First-principles data

TaHf (space group P4/mmm) by SCAN → density of states within about 0.2 eV of the Fermi level 1.294 states/eV per atom
Sc4InN5 (space group Immm), +1.6% biaxial strain in the (010) plane by DFT (PBE) → longest distance from In to its first shell of neighbours 2.391 Å, strain normal to the (010) plane -1.046 %
SiSn (space group P63mc) by hybrid DFT (HSE06) → calculated band gap 0.66 eV
half-Heusler TiCoAs (space group F-43m) by DFT (PBEsol) (remark: doubtful) → hole mass (harmonic mean over directions) 1.359 m_e
HgPd3 (space group Pm-3m) by vdW-DF-cx → density of states within about 0.2 eV of the Fermi level 0.983 states/eV per atom, mean Fermi velocity 3.542 10⁵ m/s
Ni2PtTiSi4 (space group Pm), at 15 GPa by DFT (r2SCAN) (remark: doubtful: the average over energy may be far from the value at the Fermi level itself, and can even change the other way) → density of states within about 0.2 eV of the Fermi level 0.474 states/eV per atom
GaInO3 (space group P63/mmc) by r²SCANh → calculated band gap 2.73 eV [experiment: GaInO3 (β-Ga2O3 type, C2/m): band gap 3.3 eV (approximate)]
Ti2NaO3 (space group P-3m1), -2.4% uniaxial strain along [11-20] by DFT (PBE) → density of states within about 0.2 eV of the Fermi level 0.337 states/eV per atom, energy relative to the unstrained cell 4.419 meV/atom, uniaxial stress, positive in tension -5.494 GPa
CdSnO2 (space group P4/nmm), at 3 GPa by DFT (PBEsol) → volume 18.7 Å³/atom
Na3As-type Li3P by WC → volume 14.8 Å³/atom [experiment: volume 14.63 Å³/atom (167 K, diffraction)]
SnHfO4 (space group P-4m2) by PET-OMAD-S (machine-learned potential) → volume 11.2 Å³/atom
ZnMgO2 (space group Pmn21) by DFT (PBEsol) → lattice constant a 3.269 Å, lattice constant b 5.607 Å, lattice constant c 5.175 Å, density 4.260 g/cm³, mean distance to the nearest neighbour 1.970 Å